DFT results

- Rb2SnBi (Pbcm): r2SCAN+rVV10 average volume per atom 40 Å³/atom
- orthorhombic La2Ni2Zn (Cmmm): r²SCAN average volume per atom 21 Å³/atom
- orthorhombic B2Ni5O10Zr (Pmc21): r2SCAN+U average volume per atom 10 Å³/atom
- orthorhombic CuGaNb (Amm2): r²SCAN average volume per atom 14 Å³/atom
- tetragonal Ce2Ga12Ni (P4/nbm): r²SCAN average volume per atom 19 Å³/atom; vs measured: volume 18.83 Å³/atom (298 K, diffraction)
- monoclinic ordered Mg0.5Zn0.5Ir (C2/m): r²SCAN average volume per atom 14 Å³/atom
- orthorhombic ordered Fe2Ga0.5Al2.5 (Pmmm): r²SCAN average volume per atom 13 Å³/atom
- rhombohedral Ge3Ir2Te3 (R-3): r²SCAN average volume per atom 23 Å³/atom
- monoclinic AlNi (C2/m): r²SCAN average volume per atom 13 Å³/atom; vs measured: AlNi (Pm-3m): volume 11.96 Å³/atom (diffraction)
- La2Ru2Ge2B (C2/m): r²SCAN average volume per atom 20 Å³/atom
- monoclinic CLaMn2ScSi2 (Cm): r²SCAN average volume per atom 17 Å³/atom
- orthorhombic LaLiO3Sr (Pnma): r²SCAN average volume per atom 14 Å³/atom
- CsCaInSe3 (Cmcm): r2SCAN+rVV10 average volume per atom 33 Å³/atom
- trigonal P2PuZn2 (P-3m1): r²SCAN average volume per atom 19 Å³/atom
- monoclinic AsGeS2Y4 (P2/m): r²SCAN average volume per atom 23 Å³/atom
- YSc2P3 (Immm): r²SCAN average volume per atom 20 Å³/atom